Computed values

Formula, Space group, System, Theory, Result, measured
corundum-type In2O3, R-3c, -, DFT-r2SCAN, Hill-averaged shear modulus GH 68.57 GPa; polycrystalline Young's modulus (Hill) 182.1 GPa; elastic stiffness coefficient c11 298.9 GPa; elastic stiffness coefficient c12 157.6 GPa; elastic stiffness coefficient c13 119.3 GPa, "In2O3 (phase not stated): Young's modulus = 160.03 GPa (film, 298 K, crystallised by plasma bombardment at -800 V bias, on glass, 30 nm indentation depth, nanoindentation)"
trigonal ordered MgSn0.75Si0.25P2, P3m1, -, PET-OMat-S (machine-learned potential), Hill-averaged shear modulus GH 22.59 GPa; polycrystalline Young's modulus (Hill) 59.09 GPa; elastic stiffness coefficient c11 82.94 GPa; elastic stiffness coefficient c12 44.00 GPa; elastic stiffness coefficient c13 27.13 GPa; elastic stiffness coefficient c33 99.35 GPa, -
α-quartz SiO2, P3221, -, SevenNet-0 (machine-learned potential), Hill-averaged shear modulus GH 43.27 GPa; polycrystalline Young's modulus (Hill) 91.54 GPa; elastic stiffness coefficient c11 82.43 GPa; elastic stiffness coefficient c12 -0.80 GPa; elastic stiffness coefficient c13 13.55 GPa; elastic stiffness coefficient c33 96.77 GPa, "shear modulus = 45 GPa (quartz), Young's modulus = 95.6 GPa (single crystal, Hill average of measured single-crystal constants), C11 = 86.83 GPa (α-quartz), C12 = 7 GPa (α quartz, single crystal), C13 = 11.91 GPa (quartz, trigonal, single crystal, 298 K), C33 = 105.9 GPa (α quartz, single crystal)"
GaAlAsSb, R3m, -, PET-OMat-S (machine-learned potential), Hill-averaged shear modulus GH 33.09 GPa; polycrystalline Young's modulus (Hill) 82.71 GPa; elastic stiffness coefficient c11 106.5 GPa; elastic stiffness coefficient c12 33.36 GPa; elastic stiffness coefficient c13 26.27 GPa; elastic stiffness coefficient c33 111.1 GPa, -
monoclinic As3Sb, Pm, -, DFT (LDA), Hill-averaged shear modulus GH 31.78 GPa; polycrystalline Young's modulus (Hill) 80.06 GPa; isotropic Poisson ratio (VRH) 0.260; vL (polycrystal) 3.945 km s⁻¹; S-wave velocity of the polycrystalline material 2.248 km s⁻¹; θD^el 262.0 K, -
cubic GaB3P4, P-43m, -, DFT-PBEsol, Hill-averaged shear modulus GH 112.4 GPa; polycrystalline Young's modulus (Hill) 265.7 GPa; elastic stiffness coefficient c11 260.5 GPa; elastic stiffness coefficient c12 78.56 GPa; elastic stiffness coefficient c44 129.5 GPa, -
Ga4SbN3, P-43m, -, PET-OMAD-S (machine-learned potential), Hill-averaged shear modulus GH 57.99 GPa; polycrystalline Young's modulus (Hill) 149.3 GPa; elastic stiffness coefficient c11 173.4 GPa; elastic stiffness coefficient c12 88.87 GPa; elastic stiffness coefficient c44 71.70 GPa, -
orthorhombic RbB3C5, Amm2, -, SevenNet-l3i5 (machine-learned potential), Hill-averaged shear modulus GH 32.93 GPa; polycrystalline Young's modulus (Hill) 87.48 GPa, -
InN, -, -, DFT (LDA), Hill-averaged shear modulus GH 55.94 GPa; polycrystalline Young's modulus (Hill) 148.6 GPa; elastic stiffness coefficient c11 226.1 GPa; elastic stiffness coefficient c12 115.2 GPa; elastic stiffness coefficient c13 94.46 GPa; elastic stiffness coefficient c33 239.5 GPa, "C12 = 104 GPa (wurtzite, 300 K); InN (P63mc): C11 = 225 GPa (film, grazing-incidence inelastic x-ray scattering), C13 = 108 GPa (film, grazing-incidence inelastic x-ray scattering), C33 = 265 GPa (film, grazing-incidence inelastic x-ray scattering)"
monoclinic SnAu2MgSe4, C2/m, -, PET-OMAD-S (machine-learned potential), Hill-averaged shear modulus GH 15.03 GPa; polycrystalline Young's modulus (Hill) 41.17 GPa; isotropic Poisson ratio (VRH) 0.370; vL (polycrystal) 3.081 km s⁻¹; S-wave velocity of the polycrystalline material 1.401 km s⁻¹; θD^el 165.1 K, -
trigonal Hg3Cd3Se2Te4, P3m1, -, Stillinger-Weber (force field), Hill-averaged shear modulus GH 18.95 GPa; polycrystalline Young's modulus (Hill) 49.93 GPa; elastic stiffness coefficient c11 73.18 GPa; elastic stiffness coefficient c12 33.07 GPa; elastic stiffness coefficient c13 30.43 GPa; elastic stiffness coefficient c33 75.70 GPa, -
tetragonal Ga3P2Sb, I-4m2, -, PET-OMat-S (machine-learned potential), Hill-averaged shear modulus GH 37.57 GPa; polycrystalline Young's modulus (Hill) 93.65 GPa; elastic stiffness coefficient c11 118.9 GPa; elastic stiffness coefficient c12 22.58 GPa; elastic stiffness coefficient c13 44.06 GPa; elastic stiffness coefficient c33 94.89 GPa, -
Fe2PtPd9, P4/mmm, -, PET-OMat-S (machine-learned potential), Hill-averaged shear modulus GH 60.85 GPa; polycrystalline Young's modulus (Hill) 160.8 GPa; elastic stiffness coefficient c11 196.3 GPa; elastic stiffness coefficient c12 129.2 GPa; elastic stiffness coefficient c13 125.5 GPa; elastic stiffness coefficient c33 197.9 GPa, -
tetragonal NiPtMn6, P4/mmm, -, MACE-MPA-0 (machine-learned potential), Hill-averaged shear modulus GH 88.22 GPa; polycrystalline Young's modulus (Hill) 211.4 GPa; elastic stiffness coefficient c11 186.6 GPa; elastic stiffness coefficient c12 74.52 GPa; elastic stiffness coefficient c13 88.27 GPa; elastic stiffness coefficient c33 174.7 GPa, -
cubic Ag3Hg, Pm-3m, -, CHGNet 0.3.0 (machine-learned potential), Hill-averaged shear modulus GH 9.93 GPa; polycrystalline Young's modulus (Hill) 28.36 GPa; elastic stiffness coefficient c11 74.13 GPa; elastic stiffness coefficient c12 60.47 GPa; elastic stiffness coefficient c44 12.77 GPa; isotropic Poisson ratio (VRH) 0.427, -
rhombohedral ZnPbTe2, R-3m, -, PET-MAD-S 1.6 (machine-learned potential), Hill-averaged shear modulus GH 18.47 GPa; polycrystalline Young's modulus (Hill) 48.90 GPa; elastic stiffness coefficient c11 67.01 GPa; elastic stiffness coefficient c12 39.23 GPa; elastic stiffness coefficient c13 31.01 GPa; elastic stiffness coefficient c33 79.19 GPa, -
orthorhombic Cu2Pt2RhCo, Pmm2, -, PET-OMat-S (machine-learned potential), Hill-averaged shear modulus GH 72.74 GPa; polycrystalline Young's modulus (Hill) 193.6 GPa; isotropic Poisson ratio (VRH) 0.331; vL (polycrystal) 4.549 km s⁻¹; S-wave velocity of the polycrystalline material 2.287 km s⁻¹; θD^el 320.6 K, -
cubic GaN, -, -, MACE-MPA-0 (machine-learned potential), Hill-averaged shear modulus GH 97.86 GPa; polycrystalline Young's modulus (Hill) 242.0 GPa; elastic stiffness coefficient c11 222.1 GPa; elastic stiffness coefficient c12 118.5 GPa; elastic stiffness coefficient c44 149.6 GPa; isotropic Poisson ratio (VRH) 0.236, "C11 = 285 GPa (4.7 K, picosecond acoustics); GaN (F-43m): Young's modulus = 293 GPa (film, Berkovich nanoindentation), C12 = 149 GPa (film, 515 nm, 295 K, surface Brillouin scattering), C44 = 157.7 GPa (film, 515 nm, 295 K, surface Brillouin scattering); GaN (P63mc): Poisson's ratio = 0.23 (biaxial strain, survey of literature data, x-ray lattice strain); GaN (wurtzite, P63mc): shear modulus = 121 GPa (single crystal, indentation)"
rhombohedral ordered CuGa0.25Al1.75, R3m, -, MACE-MPA-0 (machine-learned potential), Hill-averaged shear modulus GH 47.67 GPa; polycrystalline Young's modulus (Hill) 122.7 GPa; elastic stiffness coefficient c11 162.5 GPa; elastic stiffness coefficient c12 64.44 GPa; elastic stiffness coefficient c13 61.34 GPa; elastic stiffness coefficient c33 166.5 GPa, -
tetragonal PbLi4Se2I2, P4/mmm, -, MACE-MPA-0 (machine-learned potential), Hill-averaged shear modulus GH 11.71 GPa; polycrystalline Young's modulus (Hill) 30.76 GPa; elastic stiffness coefficient c11 46.81 GPa; elastic stiffness coefficient c12 22.71 GPa; elastic stiffness coefficient c13 18.91 GPa; elastic stiffness coefficient c33 35.93 GPa, -
orthorhombic Pt2HfCa, Amm2, -, PET-OMAD-S (machine-learned potential), Hill-averaged shear modulus GH 37.93 GPa; polycrystalline Young's modulus (Hill) 102.1 GPa; isotropic Poisson ratio (VRH) 0.346; vL (polycrystal) 3.523 km s⁻¹; S-wave velocity of the polycrystalline material 1.711 km s⁻¹; θD^el 212.6 K, -
β-InSe, -, -, PBE+D3(BJ), Hill-averaged shear modulus GH 14.11 GPa; polycrystalline Young's modulus (Hill) 36.00 GPa; relative energy E_rel (reference: R3m structure) 1.94 meV atom⁻¹; isotropic Poisson ratio (VRH) 0.276, -
tetragonal Ga3AsSb2, I-4m2, at the lattice parameters of In3AsSb2, PET-OMAD-S (machine-learned potential), Hill-averaged shear modulus GH 23.85 GPa; polycrystalline Young's modulus (Hill) 51.16 GPa; elastic stiffness coefficient c11 53.58 GPa; elastic stiffness coefficient c12 -0.19 GPa; elastic stiffness coefficient c13 6.99 GPa; elastic stiffness coefficient c33 44.68 GPa, -
orthorhombic GaCu6Si, Pmm2, -, PET-OMAD-S (machine-learned potential), Hill-averaged shear modulus GH 51.36 GPa; polycrystalline Young's modulus (Hill) 137.0 GPa; isotropic Poisson ratio (VRH) 0.334; vL (polycrystal) 4.935 km s⁻¹; S-wave velocity of the polycrystalline material 2.464 km s⁻¹; θD^el 361.9 K, -
Ba2TiSnO6, P4/mmm, -, DFT-PBE, Hill-averaged shear modulus GH 95.52 GPa; polycrystalline Young's modulus (Hill) 235.7 GPa; elastic stiffness coefficient c11 262.5 GPa; elastic stiffness coefficient c12 88.60 GPa; elastic stiffness coefficient c13 89.74 GPa, -
Ti5C2N3, R-3m, -, GFN1-xTB (tight binding), Hill-averaged shear modulus GH 115.2 GPa; polycrystalline Young's modulus (Hill) 299.1 GPa; elastic stiffness coefficient c11 405.7 GPa; elastic stiffness coefficient c12 168.6 GPa; elastic stiffness coefficient c13 165.4 GPa; elastic stiffness coefficient c33 409.5 GPa, "Ti5C2N3 (alloy, Fm-3m): Young's modulus = 459 GPa (298 K, sound velocity); TiC0.40N0.60 (alloy, Fm-3m): shear modulus = 199 GPa (296 K, surface Brillouin scattering)"
monoclinic SnMgSi2O7, C2, -, DFT-PBE, Hill-averaged shear modulus GH 68.49 GPa; polycrystalline Young's modulus (Hill) 178.0 GPa, -
monoclinic ordered In0.75Sc0.25N, Pm, -, DFT-PBEsol, Hill-averaged shear modulus GH 49.38 GPa; polycrystalline Young's modulus (Hill) 132.4 GPa; isotropic Poisson ratio (VRH) 0.341; vL (polycrystal) 5.790 km s⁻¹; S-wave velocity of the polycrystalline material 2.843 km s⁻¹, -
CaZnO2, C2/m, -, DFT-PBEsol, Hill-averaged shear modulus GH 61.61 GPa; polycrystalline Young's modulus (Hill) 158.9 GPa; isotropic Poisson ratio (VRH) 0.289; vL (polycrystal) 6.536 km s⁻¹; S-wave velocity of the polycrystalline material 3.560 km s⁻¹, -
ZrTiH2, Pm, -, PET-MAD-S 1.6 (machine-learned potential), Hill-averaged shear modulus GH 45.32 GPa; polycrystalline Young's modulus (Hill) 118.7 GPa, -
hexagonal Al3Cu3Ni2, P-6m2, -, EAM (force field), Hill-averaged shear modulus GH 19.86 GPa; polycrystalline Young's modulus (Hill) 56.02 GPa; elastic stiffness coefficient c11 143.2 GPa; elastic stiffness coefficient c12 117.0 GPa; elastic stiffness coefficient c13 63.90 GPa; elastic stiffness coefficient c33 165.3 GPa, -
tetragonal InNiCo2, I4/mmm, -, PET-OMat-S (machine-learned potential), Hill-averaged shear modulus GH 45.76 GPa; polycrystalline Young's modulus (Hill) 124.6 GPa; elastic stiffness coefficient c11 195.8 GPa; elastic stiffness coefficient c12 153.6 GPa; elastic stiffness coefficient c13 124.7 GPa; elastic stiffness coefficient c33 168.1 GPa, -